First-principles data

Compound	Space group	Functional	Result	observed
intermetallic TmTl<sub>7</sub>	Fm-3m, No. 225	GGA-PBEsol	thermal pressure coefficient at 300 K (PBEsol) 3.51 MPa/K; PBEsol adiabatic pressure derivative of temperature (∂T/∂p)_S at 300 K 14.4 K/GPa	-
In<sub>3</sub>P<sub>2</sub>SBr	Pmn2<sub>1</sub>, No. 31	r2SCAN+rVV10	volume per atom 27.4 Å³ per atom	-
BaSrH<sub>3</sub> (barium strontium hydride)	P-6m2, No. 187	r²SCAN	formation energy per atom -0.50 eV per atom	-
ZnGa4P4S	Imm2	r²SCAN	volume per atom 20.2 Å³ per atom	-
Cs3AuO	P63/mmc	HSE	calculated band-gap energy 2.46 eV	-
ordered Ba<sub>0.5</sub>Sr<sub>0.5</sub>TiO<sub>3</sub>	Pmm2, No. 25	r2SCAN+rVV10	mass per unit volume 5.62 g/cm^3; formation energy with respect to competing phases 6 meV per atom; E<sub>coh</sub> 6.61 eV per atom	-
PtSnS	Pca21	r²SCAN	electron effective mass m* 0.24 m₀	-
KMn<sub>2</sub>AuAs<sub>2</sub> (potassium manganese gold arsenide)	I4mm, No. 107	r2SCAN+rVV10	electron effective mass m* 0.42 m₀	-
AcPdH<sub>3</sub> (actinium palladium hydride)	Pm-3m, No. 221	PBEsol with the coupling to phonons	Sommerfeld coefficient 4.06 mJ/(mol K²)	-
Ga3SbSe2Br2	Imm2	HSE	net magnetization 0.00 μ_B/atom	-
K<sub>3</sub>VO<sub>4</sub> (potassium vanadium oxide)	I-42m, No. 121	r²SCAN	mass per unit volume 2.40 g/cm^3; formation energy with respect to competing phases 71 meV per atom; E<sub>coh</sub> 4.62 eV per atom	-
double perovskite La<sub>2</sub>NiMnO<sub>6</sub>	P2<sub>1</sub>/c, No. 14	r2SCAN+U	mass per unit volume 6.93 g/cm^3; formation energy with respect to competing phases -49 meV per atom	-
intermetallic In<sub>2</sub>Pb<sub>4</sub>Sn	R-3m, No. 166	r2SCAN+rVV10	formation energy per atom 0.04 eV per atom	-
SrNb<sub>2</sub>Se<sub>4</sub> (strontium niobium selenide)	Pmn2<sub>1</sub>, No. 31	r2SCAN+rVV10, an upper bound	energy gain from the polar distortion -4.3 meV per atom; polarisation reversal barrier 32.3 meV per atom	-
intermetallic MgIr<sub>4</sub>GaAl<sub>2</sub>	P4/mmm, No. 123	phonons alone in PBEsol, at 300 K	electron λ<sub>mfp</sub>(300 K) 86.6 nm	-
K<sub>2</sub>Sn<sub>2</sub>O<sub>3</sub> (potassium tin oxide)	I2<sub>1</sub>3, No. 199	r2SCAN+rVV10	volume per atom 20.2 Å³ per atom	K2Sn2O3 (R-3m): volume 21.28 Å³/atom (diffraction)